Task: estimate the r2SCAN+rVV10 result for LiCr(CN2)2 (space group C2/c).
Answer: max. atomic moment 2.44 μ_B, J_s 0.00 T and min(E_non-FM) − E_FM -7 meV per magnetic atom

Task: estimate the r2SCAN+U result for NiOsO3(OH) (space group P21).
Answer: total magnetic moment per atom 0.00 Bohr magnetons per atom

Task: estimate the r2SCAN+D4 result for P4S4 (space group Cmc21).
Answer: total magnetic moment per atom 0.00 Bohr magnetons per atom

Task: estimate the r2SCAN+U+rVV10 result for LiVCl3 (space group C2/m).
Answer: calculated smallest valence-to-conduction band separation at the same k-point 3.35 eV

Q: What does r2SCAN+U give for CoPd2F9 (space group C2)?
A: The V/N is 12.5 Å³ per atom.

Task: estimate the GGA-PBE result for Ta10V2O7 (space group Amm2).
Answer: total magnetic moment per atom 0.00 Bohr magnetons per atom

Q: What does r2SCAN+U give for FeMoBr6 (space group P-31m)?
A: The V/N is 31.8 Å³ per atom.

Task: estimate the r2SCAN+rVV10 result for cubic perovskite CsMgCl3.
Answer: formation energy from the elements -2.34 eV/atom

Task: estimate the vdW-DF-cx result for PbTiO3 (space group P4mm).
Answer: V/N 12.5 Å³ per atom
Measurements on it find a volume of 12.63 Å³/atom (diffraction).

Q: What does r²SCAN give for EuAc3O4S2 (space group P3m1)?
A: The V/N is 21.0 Å³ per atom.

Task: estimate the r²SCAN result for ZnV2O6 (space group I4/mmm).
Answer: V/N 27.0 Å³ per atom
Measurements on ZnV2O6 (C2) find a volume of 11.07 Å³/atom (diffraction).

Q: What does r2SCAN+U give for InF (space group P4/nmm)?
A: The theoretical density is 5.58 g/cm^3 and the DOS(E_F) is 0.018 per eV per atom.

Q: What does r²SCAN give for Sr2Pd (space group Pnma)?
A: The formation energy from the elements is -0.41 eV/atom.

Task: estimate the r²SCAN result for NbNi2Rh (space group Pmmn).
Answer: calculated VBM–CBM gap 0.00 eV

Q: What does GGA-PBE give for SiBCP (space group R3m)?
A: The modulus of rigidity (G) is 159 GPa and the elastic modulus is 371 GPa.

Q: What does HSE give for BaPbTeO6 (space group P6322)?
A: The calculated VBM–CBM gap is 3.28 eV.

Task: estimate the r²SCAN result for ScReB4 (space group Cmmm).
Answer: total magnetic moment per atom 0.00 Bohr magnetons per atom

Task: estimate the r²SCAN result for MoRu2B (space group Cmcm).
Answer: theoretical density 10.66 g/cm^3, crystal binding energy relative to isolated atoms 6.32 eV/atom and DOS(E_F) 0.826 per eV per atom

Q: What does r2SCAN+rVV10 give for Zr2TiCl6 (space group Cm)?
A: The formation energy from the elements is -1.97 eV/atom.

Q: What does r2SCAN+U give for Cs2Co2O5 (space group Aea2)?
A: The min(E_non-FM) − E_FM is -439 meV per magnetic atom.

Q: What does HSE give for Sr3GaP3 (space group Cmce)?
A: The calculated smallest valence-to-conduction band separation at the same k-point is 1.38 eV.

Task: estimate the r²SCAN result for YPtSn (space group I41md).
Answer: theoretical density 9.39 g/cm^3, energy relative to the most stable decomposition products 197 meV per atom, crystal binding energy relative to isolated atoms 5.34 eV/atom and DOS(E_F) 0.61 per eV per atom

Task: estimate the r²SCAN result for SrZn2As2 (space group P-3m1).
Answer: theoretical density 5.47 g/cm^3, energy relative to the most stable decomposition products -91 meV per atom and crystal binding energy relative to isolated atoms 2.91 eV/atom

Task: estimate the r²SCAN result for KAlICl3 (space group Pnma).
Answer: theoretical density 2.48 g/cm^3, energy relative to the most stable decomposition products 6 meV per atom and crystal binding energy relative to isolated atoms 3.41 eV/atom